Computed values

Ni2NaSbO6 (R3, no. 146); r²SCAN+U; density 5.62 g/cm³; energy above competing phases 100 meV/atom
magnesium nickel oxide Mg5Ni2O8 (Immm, no. 71), double counting: following, kelvin: 600; PBEsol+DMFT at 600 K, paramagnetic; paramagnet's gap by DMFT 1.2 eV
lithium uranium oxide Li2UO4 (C2/m, no. 12); r²SCAN; density 5.96 g/cm³; energy above competing phases 21 meV/atom; cohesive energy 5.75 eV/atom
cesium gold chloride CsAuCl2 (P63/mmc, no. 194); HSEsol; calculated least direct gap 5.01 eV; calculated band gap with spin-orbit coupling 4.75 eV; density 3.50 g/cm³; energy above competing phases 36 meV/atom
lanthanum manganese iodide La9Mn2I8 (P-3m1, no. 164); PBE; net magnetic moment 0.00 μB per atom
YNiBC (P4/nmm); PBE; formation energy -0.53 eV per atom
Ba2HgPdO4 (P4/mmm); r²SCAN; formation energy -1.72 eV per atom
hafnium beryllium carbide HfBe4C3 (P-3m1, no. 164); r²SCAN+rVV10; net magnetic moment 0.00 μB per atom
UAu2Bi6 (P-3m1); r²SCAN; largest atomic moment 2.50 μB; magnetisation 0.00 T; size of the spin polarisation at Fermi level 0.0 %; lead of parallel spins over the best other order -24 meV per magnetic atom
Zr3Ti2Cu3 (P63/mcm); r²SCAN; volume 17.2 Å³ per atom
potassium rhodium iridium antimonide KRhIrSb2 (P4/nmm, no. 129); r²SCAN; density 7.58 g/cm³; energy above competing phases 2 meV/atom; cohesive energy 4.16 eV/atom; states at Fermi level 0.32 per eV per atom
Pb2AgSbTe4 (Cmmm, no. 65); PBE; volume 32.3 Å³ per atom
Ge2H2O3 (Fd-3m, no. 227); r²SCAN+rVV10; net magnetic moment 0.00 μB per atom
barium manganese oxide Ba4Mn3O9 (P-6m2, no. 187); r²SCAN+U; density 5.87 g/cm³; energy above competing phases 58 meV/atom
Ge2AsTe2 (R-3m, no. 166); r²SCAN+rVV10; net magnetic moment 0.00 μB per atom
cesium lead bromide CsPbBr3 (P4/mbm, no. 127); HSE06; calculated band gap 2.38 eV
LiBO2 (R32); HSE06; calculated band gap 6.62 eV [experiment: LiBO2 (P21/c): optical gap = 7.56 eV (vacuum-UV transmission cutoff)]
Mg5Ag (R-3m); r²SCAN; density 2.97 g/cm³; energy above competing phases 43 meV/atom; cohesive energy 1.95 eV/atom; states at Fermi level 0.29 per eV per atom
EuCaH2Se (P3m1, no. 156); r²SCAN+rVV10; net magnetic moment 1.40 μB per atom
erbium sulfide ErS2 (P4/nmm, no. 129); PBEsol; formation energy -1.78 eV per atom
ZnNiC4N4 (P42/mcm, no. 132); r²SCAN; volume 17.8 Å³ per atom
scandium zirconium phosphide ScZr2P3 (P-3m1, no. 164); r²SCAN; density 4.77 g/cm³; energy above competing phases 3 meV/atom; cohesive energy 5.86 eV/atom; states at Fermi level 0.32 per eV per atom
lithium barium iron selenide LiBaFeSe3 (C2/m, no. 12); the learned potential PET-OMATPES, at its own relaxed structure and not DFT's; volume in a learned potential, at its own relaxed structure 26.07 Å³ per atom; formation energy in a learned potential, at its own relaxed structures -1.295 eV per atom; energy above rivals in a learned potential, at its own relaxed structures -6 meV per atom
intermetallic ZrRhBi (F-43m, no. 216), gap: HSE06, wavelength: 589, thickness: 500; PBE with spin-orbit coupling, by independent particles and with the shift to HSE06's gap; electronic permittivity by independent particles with spin-orbit coupling 16.84